DFT results

formula & space group & system & expt. & functional & remark & volume per atom [A^3/atom] \\
\hline
cubic NbIr$_7$ & Fm$\bar{3}$m & - & - & MACE-MPA-0 (machine-learned potential) & - & 14.8 \\
trigonal NbReSeTe$_3$ & P3m1 & - & - & vdW-DF-C09 & - & 23.9 \\
tetragonal TaNi$_2$Si$_2$ & I4/mmm & - & - & HSE06 hybrid DFT & - & 12.6 \\
AgCuHgSnS4 & I-4 & +0.5% biaxial strain in the (100) plane & - & HSE06 hybrid DFT & - & 23.2 \\
rhombohedral niobium(IV) sulfide (NbS$_2$) & R$\bar{3}$m & - & - & r2SCAN+rVV10 & - & 20.1 \\
BeZn3Te4 & I-42m & -1% biaxial strain in the (001) plane & - & DFT (PBEsol) & - & 26.0 \\
Cs2SrCdCl6 & Fm-3m & - & - & mBEEF & - & 33.5 \\
trigonal ditantalum silicide (Ta$_2$Si) & P$\bar{3}$m1 & -2% biaxial strain in the (10-10) plane & - & r2SCAN+rVV10 & - & 17.3 \\
rhombohedral magnesium carbodiimide (MgCN$_2$) & R$\bar{3}$m & - & - & HSE06 hybrid DFT & - & 10.9 \\
orthorhombic NbNi$_2$ & Immm & - & - & PET-OMat-S (machine-learned potential) & - & 13.2 \\
stannite Cu$_2$ZnSiTe$_4$ & I$\bar{4}$2m & at 1.5 GPa & - & r2SCAN meta-GGA & - & 25.9 \\
K₂AgIrCl₆ & #164 & - & - & HSE06 hybrid DFT & - & 29.0 \\
monoclinic CsVOCl$_4$ & C2 & - & - & WC & - & 28.2 \\
Mg2AsP7 & P1 & - & - & r2SCAN meta-GGA & - & 20.1 \\
monoclinic Ta$_5$Si & P2/m & - & - & PET-OMat-S (machine-learned potential) & doubtful & 17.4 \\
chalcopyrite CdSnAs2 & I-42d & -1.5% biaxial strain in the (100) plane & - & r2SCAN+rVV10 & - & 27.6 \\
monoclinic Ni$_5$PtB$_6$ & Cm & - & - & r2SCAN+rVV10 & - & 9.1 \\
hexagonal FeGe & P6/mmm & -1.2% uniaxial strain along [1-100] & unstrained FeGe (P213): volume = 12.89 Å³/atom (diffraction) & r2SCAN meta-GGA & - & 14.7 \\
WSSe & P-6m2 & - & - & r2SCAN+D3(BJ) & - & 19.2 \\
trigonal ordered Mg$_{0.5}$Zn$_{0.5}$O & P3m1 & 3 + 3 superlattice & - & PBEsol+D3(BJ) & - & 11.7 \\
orthorhombic ordered BaMg$_{0.5}$Cd$_{1.5}$Ge$_2$ & C222 & -0.5% biaxial strain in the (001) plane & - & HSE06 hybrid DFT & - & 24.9 \\
tetragonal Sc$_2$HfCo$_3$ & P4/mmm & - & - & DFT (PBEsol) & - & 14.8 \\
rhombohedral CdHfN$_2$ & R$\bar{3}$m & +0.8% biaxial strain in the (0001) plane & - & SCAN+rVV10 & - & 12.6 \\
Mg3CdO4 & Pmmm & - & - & r2SCAN meta-GGA & - & 10.4 \\